DFT results

| crystal | symmetry | case | experimental value | method | remark | result |
|---|---|---|---|---|---|---|
| cubic CsPbBr3 | - | uniaxial strain ε = -3% along [110] | unstrained CsPbBr3 (orthorhombic, Pnma): density 4.87 g/cm³ (300 K) | r2SCAN | - | mass density 4.647 g/cm^3; average nearest-neighbor distance 3.181 Å; min. Br–1NN distance 2.955 Å; maximum distance from Br to its first-shell neighbors 2.970 Å; average transverse strain 1.134 % |
| WMo2N3 | No. 187 | - | - | PET-OMat-S (machine-learned potential) | without LO-TO splitting | highest-frequency Γ mode without LO–TO splitting 574 1/cm |
| SiGe | No. 156 | - | - | Tersoff (force field) | - | polycrystalline shear modulus in the Voigt-Reuss-Hill approximation 55.83 GPa; isotropic Young's modulus in the Voigt–Reuss–Hill (VRH) scheme 137.8 GPa; stiffness matrix element C11 165.7 GPa; stiffness matrix element C12 53.27 GPa; stiffness matrix element C13 40.31 GPa; stiffness matrix element C33 176.7 GPa |
| In3GaS4 | No. 8 | - | - | PET-OMAD-S+D3(BJ) (machine-learned potential) | - | formation energy -0.6 eV atom⁻¹ |
| TiMn4Al8 | I4/mmm | +6.75% shear strain between [110] and [001] | - | r2SCAN | - | near-Fermi-level density of states (DOS, window half-width ≈ 0.4 eV) 0.617 states/eV per atom |
| PbSn | No. 119 | - | - | PW91 | - | near-Fermi-level density of states (DOS, window half-width ≈ 0.2 eV) 0.586 states/eV per atom; average Fermi velocity 11.48 10⁵ m/s |
| Ca2ZrSnO6 | P4/mmm | on the lattice of Pb2ZrSnO6 | - | HSE06@PBE | - | calculated band-gap energy 3.8 eV |
| GeSi3 | P3m1 | - | - | PBE | - | lowest optical phonon frequency at Γ (imaginary shown as negative) 87.13 1/cm |
| Mn3Co6In2Sb | No. 164 | - | - | PBE | - | largest single-site spin moment (m_max) 3.093 μ_B |
| Mg2ZnO3 | P-6m2 | - | - | PBE0 | doubtful: it includes the strain energy of another functional's geometry | energy relative to the P-3m1 ordering -1.987 meV per atom |
| In2Ga3AlN6 | No. 8 | biaxially strained by +1.5% in the (100) plane, cell otherwise fixed | - | PBEsol | - | electron effective mass 0.09 m_e |
| Rb2AgTiF6 | Fm-3m | - | - | r2SCAN+rVV10 | doubtful: it includes the strain energy of another functional's geometry | formation energy -3.0 eV atom⁻¹ |
| Lu2Si2O7 | C2/m | - | optical gap 7.15 eV (10 K, exciton peak in synchrotron VUV luminescence excitation) | r2SCAN | - | calculated band-gap energy 5.3 eV |
| ZnHgSeTe | No. 160 | - | - | Stillinger-Weber (force field) | - | polycrystalline shear modulus in the Voigt-Reuss-Hill approximation 19.12 GPa; isotropic Young's modulus in the Voigt–Reuss–Hill (VRH) scheme 51.44 GPa; stiffness matrix element C11 77.14 GPa; stiffness matrix element C12 41.48 GPa; stiffness matrix element C13 42.45 GPa; stiffness matrix element C33 94.35 GPa |
| K3NaCrCl6 | No. 166 | - | - | SCAN | - | calculated band-gap energy 0.0 eV |
| hercynite (FeAl2O4) | - | uniaxial strain ε = +1% along [110] | - | MACE-MPA-0 (machine-learned potential) | - | ΔE vs. the undeformed cell 0.590 meV per atom; uniaxial stress σ (positive in tension) 1.901 GPa |